First-principles data

At the PBEsol+D3 level, Sb2S2Te (R-3m) shows a volume per atom of 25.3 Å³/atom.

When ZrIr3 (Pm-3m) is measured, the volume is 15.33 Å³/atom (diffraction). According to GGA-PBEsol, L12 ZrIr3 (Pm-3m) has a volume per atom of 15.2 Å³/atom.

According to PET-OMat-S (machine-learned potential), MgCN2 (R-3m) has a volume per atom of 11.2 Å³/atom.

At the SOGGA11 level, TaMo5 (C2/m) shows a volume per atom of 16.0 Å³/atom.

According to GGA-PBEsol, ZrRuPtZn (Pmmm) has a volume per atom of 15.3 Å³/atom.

At the GFN1-xTB (tight binding) level, Pb3CdTe4 (C2/m) shows a volume per atom of 29.9 Å³/atom.

According to GGA-PBEsol, VTaNbC3 (P-3m1) has a volume per atom of 10.3 Å³/atom.

According to BEEF-vdW, Mg2CuGaS4 (I-42m) has a volume per atom of 21.3 Å³/atom.

At the r²SCAN level, Cd6ZnTe7 (R3m) shows a volume per atom of 34.3 Å³/atom.

Measurements on unstrained BaO2 (I4/mmm) find a volume of 16.52 Å³/atom (diffraction). According to GGA-PBEsol, tetragonal BaO2 (I4/mmm) (-4.5% (110) biaxial strain) has a volume per atom of 15.0 Å³/atom.

According to HSE, YPt2Ge2 (I4/mmm) has a volume per atom of 18.4 Å³/atom.

According to SOGGA, WIr3O8 (R-3) has a volume per atom of 9.7 Å³/atom.